Computed values

BO2N, isolated sheet, +0.5% uniaxial strain in its plane, at right angles to a shortest lattice vector | PBE0@PBE (remark: doubtful) | electron affinity 5.85 eV
CoAgRu2 (P6/mmm, #191) | DFT-r2SCAN | net magnetization 1.63 μB per atom
Pb4SnSeTe4 (P4mm, #99) | rev-vdW-DF2 | enthalpy of formation -0.21 eV/atom
LiOH (P4/nmm, #129), -2.4% uniaxial strain along [110], other dimensions held | PBEsol+D3(BJ)-ATM | frequency of the lowest Γ-point optical mode (negative values denote imaginary frequencies) 222.7 1/cm | ⟨ε∞⟩ 2.444 | n∞ (orientational average) 1.563 [experimental value: unstrained LiOH (P4/nmm): refractive index 1.464 (at 589 nm)]
Si (C2/m, #12) | DFT-r2SCAN | theoretical band gap 0.42 eV [experimental value: Si (phase not stated): band gap 1.12 eV (near room temperature)]
RbYOSe (Pmm2, #25) | DFT-PBEsol | volume per atom 29.5 A^3/atom
SrPbTi2O6 (P4mm, #99), P4mm order with 67% unlike pairs | MACE-MPA-0 (machine-learned potential) | volume per atom 12.7 A^3/atom
H2InFeO4 (Pm, #6) | DFT-PBE (remark: not the ground state) | enthalpy of formation -1.22 eV/atom
Cd2STe (P-4m2), +1.5% biaxial strain in the (110) plane | Stillinger-Weber (force field) | volume per atom 29.6 A^3/atom
Cd2SSe (Pmc21, #26), Pmc21 order with 25% unlike pairs | DFT-PBE | theoretical band gap 0.66 eV
GeHfO4 (P21/m) | LAK (remark: doubtful: it includes the strain energy of another functional's geometry) | enthalpy of formation -2.76 eV/atom
Zn7S5Se2 (R3m) | Stillinger-Weber (force field) | polycrystalline shear modulus in the Voigt-Reuss-Hill approximation 28.23 GPa | modulus of elasticity (Hill average) 76.10 GPa | stiffness matrix element C11 123.3 GPa | stiffness matrix element C12 63.74 GPa | stiffness matrix element C13 61.94 GPa | stiffness matrix element C33 128.3 GPa
YTaO4 (P-4m2) | PW91 | enthalpy of formation -3.15 eV/atom [experimental value: YTaO4 (M' monoclinic, P2/c): formation enthalpy -2067 kJ/mol (powder, 298 K, oxide melt solution calorimetry with literature oxide enthalpies)]
wurtzite GaN (P63mc, #186) | WC | theoretical direct gap Eg,dir 1.642 eV [experimental value: band gap 3.5 eV (wurtzite)]
CsRe2P2 (I4/mmm, #139), on the lattice of CsMn2P2 | DFT-r2SCAN | frequency of the lowest Γ-point optical mode (negative values denote imaginary frequencies) 73.88 1/cm
GaAlSb2 (P3m1, #156) | DFT-PBEsol | volumetric mass density 4.878 g/cm3 | mean nearest-neighbour distance 2.656 Å | a 4.329 Å | c-axis lattice parameter 7.135 Å | mean distance between the antimony site and the 4 closest atoms 2.659 Å
Ti2CoCu (P4/mmm), +2% biaxial strain in the (100) plane | DFT-PBE | c-axis lattice parameter 6.415 Å | volumetric mass density 6.447 g/cm3 | mean nearest-neighbour distance 2.613 Å | minimum distance from Ti to its nearest neighbors 2.588 Å | longest Ti–neighbour distance in the first coordination sphere 3.374 Å | ε⊥ (normal to the (100) plane) -2.820 %
SnSi4C5 (P3m1, #156), -3% uniaxial strain along [1-100] | optB88-vdW | reciprocal of the direction-averaged inverse hole effective mass 0.597 m₀
PbMnPtO4 (Pbam, #55) | PBE+U | net magnetization 0.00 μB per atom
HfSn3Se8 (I-42m) | SevenNet-l3i5 (machine-learned potential) (remark: without LO-TO splitting) | highest optical phonon frequency at Γ 213 1/cm
VOs2Al (Fm-3m, #225) | DFT-PBEsol | a 5.981 Å | volumetric mass density 14.23 g/cm3 | mean nearest-neighbour distance 2.590 Å
Ti5SnP6 (C2/m, #12) | SevenNet-0 (machine-learned potential) | volume per atom 16.4 A^3/atom
La3LuO6 (Pm) | DFT-PBE | theoretical band gap 3.78 eV
body-centered cubic Mo, +1.5% biaxial strain in the (001) plane, other dimensions held | PET-OMat-S (machine-learned potential) | strain energy per atom 12.43 meV atom⁻¹ | mean in-plane stress σ∥ (positive = tensile) 8.114 GPa